First-principles data

* Mo2Nb2Hf2C5 (Cm), biaxial ε∥ = +0.8%, (001) plane: r2SCAN lattice constant a 5.587 Å, lattice constant b 9.459 Å, lattice constant c 5.519 Å, density 9.669 g/cm³, mean distance to the nearest neighbour 2.124 Å, shortest distance from Nb to its first shell of neighbours 2.103 Å
* Cu2CN2 (I4/mmm): r2SCAN volume 12.2 Å³/atom
* chalcostibite-type CuSbSe2, biaxial ε∥ = +1.5%, (001) plane: PBEsol calculated smallest direct gap 0.480 eV
* GeSnSeTe (R3m): PET-OMat-S (machine-learned potential) bulk modulus 29 GPa
* NiPtCo2Si4 (Pm), -1.2% [010] uniaxial strain: GFN1-xTB (tight binding) (remark: doubtful: it relaxed to a cell whose proportions differ from the given one's by over 8%) volume 13.6 Å³/atom
* Ti5HfN6 (P-1), biaxial ε∥ = +1.2%, (100) plane: PBE (remark: doubtful: it relaxed to a cell whose proportions differ from the given one's by over 8%) density of states within about 0.4 eV of the Fermi level 0.416 states/eV per atom, energy relative to the unstrained cell 5.240 meV/atom, mean in-plane stress, positive in tension 6.723 GPa
* Ge7Si3 (R3m), -2% [11-20] uniaxial strain: Tersoff (force field) volume 21.6 Å³/atom
* Zn2SnGeO6 (R3): PBEsol (remark: doubtful: it includes the strain energy of another functional's geometry) energy of formation -1.61 eV/atom
* Sc5Lu3S (P-62m): revPBE (remark: doubtful: it includes the strain energy of another functional's geometry) energy of formation -0.37 eV/atom
* Li4ZrTiSi2O10 (P4mm), -2.4% biaxial strain in the (001) plane: HSE06 calculated smallest direct gap 5.696 eV
* Sn4SrBa3O12 (Pmm2): PBE (remark: doubtful: it includes the strain energy of another functional's geometry) energy of formation -2.16 eV/atom
* MoWN2 (Pmc21): optB86b-vdW volume 10.1 Å³/atom
* GaInN2 (P3m1), +2.4% [0001] uniaxial strain: PET-OMAD-S+D3(BJ) (machine-learned potential) energy relative to the unstrained cell 6.248 meV/atom, uniaxial stress, positive in tension 6.338 GPa
* Co5NbTa2Ti2 (P4/mmm), biaxial ε∥ = -3%, (110) plane: PET-OMAD-S (machine-learned potential) energy relative to the unstrained cell 16.57 meV/atom, mean in-plane stress, positive in tension -6.893 GPa
* B2 KI: LDA calculated band gap 3.31 eV; vs expt.: KI (rock salt, Fm-3m): band gap = 6.34 eV (mostly low-temperature values)
* ZnAg (P4/mmm), applied [110]–[001] shear of +4.5%: LDA+SOC calculated band gap 0.00 eV; vs expt.: unstrained ZnAg (phase not stated): band gap = 0 eV (metallic, no gap)
* CoFeGeSi (P21), biaxial ε∥ = +1.5%, (001) plane: PBEsol largest spin moment on one atom 0.789 μB
* Zr4GeSi7 (C2), at the lattice parameters of Ti4GeSi7: PBEsol mean distance to the nearest neighbour 2.516 Å, mean distance from the Zr site to its 10 nearest neighbours 2.677 Å
* W4SSe6Te (Cm), -2.25% biaxial strain parallel to (100), zero out-of-plane strain: GFN1-xTB (tight binding) calculated band gap 0.86 eV
* Ga2InYO6 (P-3m1): r2SCAN mean electron mass 0.32 m_e
* CuInO (Cmme): revPBE volume 19.2 Å³/atom
* Hg2SeTe (Amm2): MS2 volume 26.7 Å³/atom
* ZrRbCsF6 (P-3m1), 100% unlike-species pairs, P-3m1 ordering: AM05 (remark: doubtful: it includes the strain energy of another functional's geometry) energy relative to the P3m1 order 0.201 meV/atom
* AlScO3 (R3m), -1% [11-20] uniaxial strain: PBEsol lattice constant a 3.206 Å, lattice constant c 17.52 Å, density 3.857 g/cm³, mean distance to the nearest neighbour 1.908 Å, shortest distance from Al to its first shell of neighbours 1.845 Å, longest distance from Al to its first shell of neighbours 1.906 Å; vs expt.: unstrained AlScO3 (perovskite, Pnma): density = 4.28 g/cm³
* CrFeAlSb (P21), +2% uniaxial strain along [001]: PET-OMat-S (machine-learned potential) volume 15.2 Å³/atom
* SnHfSO (P3m1): PBEsol energy of formation -1.53 eV/atom
* SnGeO4 (Cmmm), +1.5% strain along the [010] axis, no transverse cell relaxation: HSE06@PBE calculated band gap 2.23 eV
* ZrPbO3 (Cmcm), +0.8% [100] uniaxial strain: PBEsol volume 13.9 Å³/atom; vs expt.: unstrained ZrPbO3 (Pbam): volume = 14.27 Å³/atom (100 K, diffraction)
* ZrSrO3 (P4mm): PBEsol (remark: doubtful) hole mass (harmonic mean over directions) 1.624 m_e
* L10 AlMn: PBE lattice constant a 2.751 Å, lattice constant c 3.495 Å, density 5.145 g/cm³, mean distance to the nearest neighbour 2.615 Å; vs expt.: a = 2.773, c = 3.608 Å (powder, synchrotron X-ray diffraction); AlMn (τ (L1_0), P4/mmm): density = 5.2 g/cm³
* GaBi2ScO6 (R-3), biaxial ε∥ = -3%, (0001) plane: MACE-MPA-0 (machine-learned potential) energy relative to the unstrained cell 21.93 meV/atom, mean in-plane stress, positive in tension -9.094 GPa
* GeSe, isolated sheet: PBEsol electron affinity 3.42 eV